DFT results

Hg3SeTe2 in P3m1, in the unit cell of Cd3SeTe2 / PET-OMAD-S (machine-learned potential) / second-order elastic constant C44 9.67 GPa / Poisson's ratio (Voigt–Reuss–Hill average) 0.386 / polycrystalline P-wave velocity 2.761 km s⁻¹ / speed of sound (shear waves, polycrystal) 1.188 km s⁻¹ / θD from elastic constants 125.7 K
Ru6GeSi in P4/mmm / PET-OMat-S (machine-learned potential) / second-order elastic constant C44 26.99 GPa
SnC4 in R3m / PET-OMat-S (machine-learned potential) / second-order elastic constant C44 23.41 GPa / Poisson's ratio (Voigt–Reuss–Hill average) 0.356
hcp Mg in P63/mmc, started as hcp / EAM (force field) / second-order elastic constant C44 12.78 GPa / relative total energy (P63/mmc phase taken as zero) -6.15 meV per atom / Poisson's ratio (Voigt–Reuss–Hill average) 0.285 / polycrystalline P-wave velocity 5.877 km s⁻¹ / speed of sound (shear waves, polycrystal) 3.223 km s⁻¹ / θD from elastic constants 377.4 K [lab value: C44 16.32 GPa (single crystal, 300 K), Poisson's ratio 0.291, longitudinal speed of sound 5.77 km/s (polycrystal, 295 K), transverse speed of sound 3163 m/s, or 3.163 km/s (293 K), Debye temperature 400 K (low-temperature value)]
As6Ga5In in R3 / SevenNet-0 (machine-learned potential) / second-order elastic constant C44 21.92 GPa / Poisson's ratio (Voigt–Reuss–Hill average) 0.304 / Vickers hardness (empirical model) 3.683 GPa / polycrystalline P-wave velocity 4.117 km s⁻¹ / speed of sound (shear waves, polycrystal) 2.184 km s⁻¹ / θD from elastic constants 249.5 K
AlAs3GaIn in P3m1 / MACE-MPA-0 (machine-learned potential) / second-order elastic constant C44 22.15 GPa / Poisson's ratio (Voigt–Reuss–Hill average) 0.310 / Vickers hardness (empirical model) 3.892 GPa / polycrystalline P-wave velocity 4.447 km s⁻¹ / speed of sound (shear waves, polycrystal) 2.331 km s⁻¹ / θD from elastic constants 263.9 K
ZnCd3Se2Te2 in P3m1 / SevenNet-0 (machine-learned potential) / second-order elastic constant C44 10.37 GPa / Poisson's ratio (Voigt–Reuss–Hill average) 0.368 / polycrystalline P-wave velocity 3.186 km s⁻¹ / speed of sound (shear waves, polycrystal) 1.456 km s⁻¹ / θD from elastic constants 154.8 K
AsIn2P in P3m1 / PBEsol / second-order elastic constant C44 23.54 GPa / Poisson's ratio (Voigt–Reuss–Hill average) 0.296 / Vickers hardness (empirical model) 4.290 GPa / polycrystalline P-wave velocity 4.342 km s⁻¹ / speed of sound (shear waves, polycrystal) 2.335 km s⁻¹ / θD from elastic constants 259.6 K